PBEsol run on B1 HfN finished: longitudinal speed of sound in a polycrystal = 6.062 km/s, transverse speed of sound in a polycrystal = 3.458 km/s, elastic Debye temperature = 509.7 K [lab value: Debye temperature 421 K (B1, calorimetric, computed per mole of metal atoms, not per mole of all atoms, low-temperature specific heat)]
MACE-MPA-0 (machine-learned potential) run on TiSiO4 (space group F-43m) finished: longitudinal speed of sound in a polycrystal = 8.711 km/s, transverse speed of sound in a polycrystal = 3.796 km/s, elastic Debye temperature = 463.5 K
MACE-MPA-0 (machine-learned potential) run on ordered Nb₀.₅Ta₀.₅ (space group Pm3̄m) finished: longitudinal speed of sound in a polycrystal = 4.016 km/s, transverse speed of sound in a polycrystal = 1.272 km/s, elastic Debye temperature = 163.7 K [lab value: Nb0.5Ta0.5 (alloy, Im-3m): Debye temperature 260 K (calorimetric, low-temperature specific heat)]
SevenNet-0 (machine-learned potential) run on isoferroplatinum (Pt₃Fe) (remark: not the ground state) finished: longitudinal speed of sound in a polycrystal = 4.305 km/s, transverse speed of sound in a polycrystal = 1.757 km/s, elastic Debye temperature = 242.2 K
PET-OMAD-S (machine-learned potential) run on pyrite-type SiP2 (space group Pa-3) finished: longitudinal speed of sound in a polycrystal = 8.029 km/s, transverse speed of sound in a polycrystal = 4.670 km/s, elastic Debye temperature = 621.3 K
PET-MAD-S 1.6 (machine-learned potential) run on cubic SrNbO₃ finished: longitudinal speed of sound in a polycrystal = 7.142 km/s, transverse speed of sound in a polycrystal = 3.853 km/s, elastic Debye temperature = 542.1 K
PBEsol run on ordered AlP₀.₇₅As₀.₂₅ (space group Amm2) finished: longitudinal speed of sound in a polycrystal = 7.228 km/s, transverse speed of sound in a polycrystal = 4.033 km/s, elastic Debye temperature = 484.1 K
MACE-MPA-0 (machine-learned potential) run on rock-salt InN, at the lattice parameters of ScN finished: longitudinal speed of sound in a polycrystal = 7.382 km/s, transverse speed of sound in a polycrystal = 3.870 km/s, elastic Debye temperature = 570.6 K [lab value: unstrained InN (P63mc): Debye temperature 660 K (calorimetric, fit over narrow temperature range, heat capacity Debye fit)]